r2SCAN+rVV10 gives Pb4Sn11VTe16 (Cm) a volume of 31.9 Å³/atom.
r2SCAN+rVV10 gives InSn2As (I-42d) a volume of 31.9 Å³/atom.
DFT (r2SCAN) gives Nd2Ir (Pnma) a volume of 26.7 Å³/atom.
r2SCAN+rVV10 gives Ag2HgSnTeSe3 (P1) a volume of 28.3 Å³/atom.
DFT (r2SCAN) predicts that YCuGa3 (I-4m2) has a volume of 17.5 Å³/atom.
r2SCAN+rVV10 predicts that Ca2WO5 (Pnma) has a volume of 12.4 Å³/atom.
DFT (r2SCAN) predicts that Ra3Nb4O13 (C2/c) has a volume of 20.2 Å³/atom.
r2SCAN+U predicts that nickel aluminate (NiAl2O4) (Imma) has a volume of 9.5 Å³/atom.
r2SCAN+rVV10 predicts that indium gallium zinc oxide (ZnInGaO4) (P21/m) has a volume of 11.6 Å³/atom.
DFT (r2SCAN) gives GeSi31O64 (C2) a volume of 14.3 Å³/atom.
r2SCAN+rVV10 predicts that Ca3Sb2Te2S4 (R-3m) has a volume of 26.2 Å³/atom.
r2SCAN+rVV10 gives Ta6Mo5Os (Immm) a volume of 16.4 Å³/atom.
DFT (r2SCAN) predicts that Ca2MgPt3 (R-3m) has a volume of 19.1 Å³/atom.
r2SCAN+U predicts that Rb2NiO2 (I4/mmm) has a volume of 22.6 Å³/atom. When Rb2NiO2 (I4/mmm) is measured, the volume is 22.82 Å³/atom (diffraction).
DFT (r2SCAN) predicts that MnFe4Al (P-1) has a volume of 12.4 Å³/atom.
DFT (r2SCAN) gives AgCdGaTe3 (I-42d) a volume of 32.1 Å³/atom.
hybrid DFT (HSE06) predicts that Ca3Al3SbSi2O14 (P321) has a volume of 11.9 Å³/atom.
DFT (r2SCAN) gives Na2Cu4S3 (C2/m) a volume of 16.3 Å³/atom. As measured, it has a volume of 16.50 Å³/atom (diffraction).
r2SCAN0 predicts that Ag8Bi7RuF32 (I4/mmm) has a volume of 14.8 Å³/atom.
r2SCAN+rVV10 gives Ca2Sb2O7 (Fd-3m) a volume of 12.5 Å³/atom. Experiment gives it a volume of 12.27 Å³/atom (diffraction).
DFT (r2SCAN) predicts that CuNiSe2 (P3m1) has a volume of 17.9 Å³/atom.
DFT (r2SCAN) predicts that L11 PtCu has a volume of 13.6 Å³/atom.
DFT (r2SCAN) predicts that WMo7 (Im-3m) has a volume of 15.7 Å³/atom.
DFT (r2SCAN) predicts that palladosilicide (palladium silicide) has a volume of 14.1 Å³/atom. As measured, it has a volume of 13.94 Å³/atom (diffraction).